First-principles data

[PBEsol] Ca2Ti2As2OCl2 (I4/mmm), -0.75% biaxial strain in the (001) plane: lattice parameter along the a axis = 4.096 angstrom, unit-cell edge length c = 19.73 angstrom, crystallographic density Dx = 4.141 g cm⁻³, mean nearest-neighbour distance = 2.484 angstrom, minimum first-shell distance around As = 2.706 angstrom, distance from As to its farthest first-shell neighbor = 2.706 angstrom
[AM05] La4Ge2SSe (Cmmm), at 2 GPa: density of states N(E) averaged over approximately EF ± 0.2 eV = 0.302 states/eV per atom
[PBEsol] Y5Ge2O12 (C2/m), -1.2% uniaxial strain along [100]: density of states N(E) averaged over approximately EF ± 0.4 eV = 0.658 states/eV per atom, strain energy = 1.284 meV/atom, uniaxial stress (tension positive) = -2.535 GPa
[rev-vdW-DF2] sulfur (S) (C2/c), -1.5% biaxial strain in the (100) plane: harmonic mean of the directional hole effective masses = 2.051 m_0, strain energy = 0.651 meV/atom, average in-plane stress (σxx + σyy)/2 (tensile > 0) = -0.232 GPa
[SOGGA] zirconium monogermanide (ZrGe) (F-43m): ΔHf = 0.4 eV per atom
[HSE06] LiCd2InSe4 (I-42m), -1.5% biaxial strain in the (001) plane: average electron effective mass = 0.17 m_0
[r²SCAN] Co3NiCu2 (P4mm), +1% biaxial strain in the (001) plane: total magnetic moment per atom = 1.0 μB per atom
[PET-OMat-S (machine-learned potential)] KTl2TaSe4 (I-42m): V/N = 33 A^3/atom
[B1WC] Mo2W2S7Te (P3m1): calculated electronic band gap = 1.3 eV
[PBEsol] IrAgCu2Ga4 (P3m1), on the lattice of IrAgCu2Al4: density of states N(E) averaged over approximately EF ± 0.2 eV = 0.225 states/eV per atom
[PBEsol] Li2SrCrO4 (I-42m) (remark: doubtful): harmonic mean of the directional hole effective masses = 5.051 m_0
[PBEsol+SOC] WCo4Al (F-43m) (remark: doubtful): highest spin moment of any atom = 0.334 μB
[PBEsol+DMFT] MnOBr (Pmmn): largest persistent d-electron local moment in the paramagnet = 3.918 μB, largest equal-time local magnetic moment of any d shell = 3.998 μB
[MACE-MPA-0 (machine-learned potential)] RhNiZnGa (F-43m), +2.4% biaxial strain in the (110) plane: V/N = 14 A^3/atom
[r²SCAN] FeIn4 (Im-3m): crystallographic density Dx = 7.599 g cm⁻³, mean nearest-neighbour distance = 2.634 angstrom, lattice parameter along the a axis = 6.083 angstrom, average nearest-neighbor distance at the 8-coordinate Fe site = 2.634 angstrom
[MS0] B2 lanthanum arsenide: V/N = 26 A^3/atom [experiment: LaAs (Fm-3m): volume 28.72 Å³/atom (diffraction)]
[PBEsol] CsKInBi (R3m): lowest Γ-point phonon frequency excluding acoustic modes (imaginary reported as negative) = 45.29 cm-1
[HSE06] SrCaN4 (C2), at 8 GPa: calculated electronic band gap = 0.0 eV
[LDA] Ba2OsBiO6 (R-3): total magnetic moment per atom = 0.3 μB per atom
[PET-OMAD-S (machine-learned potential)] LaAuGa6 (P4/mmm), -3% biaxial strain in the (001) plane: V/N = 19 A^3/atom
[r²SCAN] HgZn3Se2Te2 (Pmm2): bulk elastic modulus = 54 GPa
[MACE-MPA-0 (machine-learned potential)] Si5C2Sn3 (Cm), at 5 GPa: V/N = 18 A^3/atom
[PBEsol] Mn2Ge (P6_3/mmc), -1% uniaxial strain along [0001]: V/N = 12 A^3/atom
[PET-OMat-S (machine-learned potential)] MnCo3Ga4 (P4/mmm): G_VRH = 64.99 GPa, E_Hill = 170.1 GPa, elastic stiffness constant C11 = 234.9 GPa, elastic stiffness constant C12 = 92.03 GPa, elastic stiffness constant C13 = 127.9 GPa, elastic stiffness constant C33 = 170.9 GPa
[r²SCAN+D3(BJ)] HfZrMoTiO8 (P222): V/N = 11 A^3/atom
[r²SCAN] MnFe2Pd2Ni7 (Pmm2), +3% biaxial strain in the (001) plane: total magnetic moment per atom = 1.3 μB per atom
[HISS] ScRhSnAl4 (P4/mmm), +1% biaxial strain in the (100) plane: V/N = 18 A^3/atom
[MACE-MPA-0 (machine-learned potential)] PdSiS (Pca2_1): G_VRH = 28.75 GPa, E_Hill = 77.25 GPa, Voigt-Reuss-Hill Poisson ratio ν_VRH = 0.344, longitudinal wave speed cL in a polycrystal = 4.692 km/s, transverse sound velocity vt of the polycrystalline aggregate = 2.290 km/s, θD from elastic constants = 298.9 K
[rMGGAC] 2H-niobium disulfide (P6_3/mmc), +2% uniaxial strain along [11-20], other dimensions held: calculated electronic band gap = 0.0 eV [experiment: unstrained NbS2 (2H, P63/mmc): band gap 0 eV (a metal, no gap)]
[PET-MAD-S 1.6+D3(BJ) (machine-learned potential)] face-centered cubic Rn, started as R-3m: G_VRH = 0.90 GPa, E_Hill = 2.48 GPa, elastic stiffness constant C11 = 3.80 GPa, elastic stiffness constant C12 = 3.18 GPa, elastic stiffness constant C44 = 1.77 GPa, structural energy difference ΔE relative to the fcc phase = -0.55 meV/atom
[PBEsol] NaLi2YP2 (P-3m1), on the lattice of NaLi2AcP2: mean nearest-neighbour distance = 2.698 angstrom, average nearest-neighbor distance at the 6-coordinate Y site = 2.975 angstrom
[DD-r²SCANH] Fr3KBrCl3 (Amm2): calculated electronic band gap = 7.1 eV